r2SCAN run on tetragonal Sc2Ba4NaB8O18ICl2 (P42nm) finished: ΔE_f = -2.91 eV/atom
r2SCAN run on cubic WCs3O3N (P213) finished: crystal density = 5.35 g/cc, ΔE vs. competing phases = -52 meV atom⁻¹, cohesive energy (E_coh) = 4.69 eV/atom
r2SCAN run on (0001) rhombohedral Al8Mn2C5 surface (R-3m) finished: surface formation energy = 1.17 J/m^2
r2SCAN run on triclinic V3Ti4SbO18 (P1) finished: computed E_gap = 2.05 eV
r2SCAN run on orthorhombic Ta3LaO9 (Pnma) finished: ΔE_f = -3.31 eV/atom
r²SCAN+rVV10 run on monoclinic CrVO4H2 (Pm) finished: highest magnetic moment on any atom = 2.37 μB, saturation magnetization = 0.00 T, energy gain of the FM state over the most stable alternative spin configuration = -12 meV per magnetic atom
r²SCAN with independent particles and HSE06's gap run on CdZnAs4 (F222) finished: difference in optical absorption threshold between polarizations = 0.31 eV, high-frequency dielectric constant ε_∞ in the independent-particle approximation = 12.99, photovoltaic efficiency limit for an absorber thickness of 500 nm = 17.4 %, optical absorption coefficient α at 589 nm = 6.63 per μm
r2SCAN run on cubic CdTi3N (Pm-3m), ISPIN = 1 finished: crystal density = 6.20 g/cc, cohesive energy (E_coh) = 4.88 eV/atom, D(E_F) = 0.796 per eV per atom
ensemble Monte Carlo (on r²SCAN's valleys corrected by HSE06, with an input set by hand) run on wurtzite zinc selenide (P63mc), bands: hse06, direction: fastest, kelvin: 300, field: 100, length: 50, alpha: 0.77 (remark: with an input chosen by hand) finished: electron v_avg from x = 0 to 50 nm under an applied field of 100 kV/cm = 3.46 10⁷ cm/s, electron mobility parallel to the electric field (Monte Carlo) = 890 cm²/Vs
r²SCAN+rVV10 run on Ge5AsTe4 (I4/mmm) finished: magnetic moment = 0.00 μ_B/atom
r2SCAN run on Cs4RbSiBiAs2 (P21/m), (001) surface (remark: perhaps lowered by a distortion) finished: surface formation energy = 0.14 J/m^2
r²SCAN, for the best-conducting or the mean polarisation run on monoclinic NbTeS4 (P21/c) finished: lowest plasmon energy for the most conductive or the average polarisation = 2.30 eV
HSE06+D3 run on tetragonal AgBTe2 (I-42d) (remark: without LO-TO splitting) finished: highest phonon wavenumber at q = 0 (without LO–TO splitting) = 572 cm^-1
r2SCAN run on Cu4Zn3Ga (Im-3m) finished: bulk modulus B = 136 GPa
r²SCAN+rVV10 run on rhombohedral tin sesquioxide (R-3) finished: modulus of rigidity = 24 GPa, modulus of elasticity = 59 GPa
r2SCAN run on BaInP (Pnma) finished: computed E_gap = 0.27 eV
r2SCAN run on spinel Ti2CuS4 finished: crystal density = 3.84 g/cc, ΔE vs. competing phases = -25 meV atom⁻¹, cohesive energy (E_coh) = 4.94 eV/atom, D(E_F) = 0.46 per eV per atom
PBEsol run on tetragonal Au4Hf (I4/m) finished: magnetic moment = 0.00 μ_B/atom
HSE06+D3 run on tetragonal Zn2SbI (I-42d) finished: computed E_gap = 2.13 eV
r2SCAN run on trigonal TaSnInO6 (P321) finished: volume per atom = 12.2 Å^3/atom
Boltzmann equation in r²SCAN+rVV10 run on Bi4Te3S3 (R3m) finished: proportion of κ_L due to wave-like phonon tunnelling at 300 K (Boltzmann equation, r2SCAN) = 12.22 %, average phonon broadening relative to mode frequency at 300 K from the BTE with the r2SCAN functional = 4.32 %, directionally averaged lattice thermal conductivity κ_L at 300 K from the r2SCAN phonon BTE = 1.60 W/(m·K)
r²SCAN+rVV10 run on monoclinic Sn2NaCsSb2 (Pm) finished: magnetic moment = 0.00 μ_B/atom
r²SCAN with independent particles and HSE06's gap, at 589 nm run on sphene (calcium titanium silicate) (C2/c) finished: Δn at 589 nm (for hν < direct E_g) = 0.181, refractive index at 589 nm (for photon energies below the direct gap) = 1.98
r2SCAN run on monoclinic Sn3CrInZn7ON11 (Pm) finished: ΔE_f = -0.25 eV/atom
HSE06 run on orthorhombic WGd2O6 (P212121) finished: computed smallest direct gap = 4.95 eV
r²SCAN+rVV10 run on rhombohedral SnBa2SbO6 (R3m) finished: width of the photon-energy range with indefinite permittivity = 0.00 eV, C* (CIE L*C*h) = 45, lightness in CIE L*a*b* colour space = 65, red–green coordinate a* = -12, b* = 43, flat-surface solar absorptance = 79 %
r2SCAN run on cubic Zn3Sc (Pm-3m) finished: transport spin polarisation P_t (negative for minority spin) = 0.00 %, smallest principal value of the plasma frequency tensor = 6.73 eV, largest principal plasma frequency = 6.73 eV, ρ × λ = 7.3 10⁻¹⁶ Ω m², (ρλ)_min (best transport axis) = 7.3 10⁻¹⁶ Ω m², highest ρλ among the transport axes = 7.3 10⁻¹⁶ Ω m²
first-order quasi-harmonic phonons in HSE06 (with r²SCAN's k-mesh correction) run on monoclinic Hf2Sc4Si6O19N2 (C2/m) finished: mean atomic volume at 300 K from the HSE06 hybrid functional with lattice vibrations included = 11.73 Å^3/atom, proportion of the positive thermal expansion contribution cancelled by negative-Grüneisen phonons at 300 K in HSE06 = 28 %
HSE06 run on monoclinic PtOsP4 (P21/c) finished: computed E_gap = 0.00 eV
evGW0 from r²SCAN run on chalcopyrite BeGeN2 finished: E_g^dir (evGW₀) = 5.20 eV; vs experiment: BeGeN2 (Pmc21): band gap = 4.9 eV (powder, diffuse reflectance)
r²SCAN, quasi-harmonic to first order run on α-germanium nitride finished: r2SCAN-calculated average linear thermal expansivity at T = 300 K = 1.8 ×10⁻⁶ K⁻¹, linear thermal expansivity α averaged from 300 K to 1000 K using the r2SCAN meta-GGA = 3.2 ×10⁻⁶ K⁻¹, Grüneisen γ (300 K, r²SCAN) = 0.46, thermal pressure coefficient αK_T at 300 K calculated with r²SCAN = 1.00 MPa/K
HSE06 run on Pb2HfTiO6 (P4mm) finished: computed smallest direct gap = 3.90 eV, computed fundamental gap including spin–orbit effects = 3.21 eV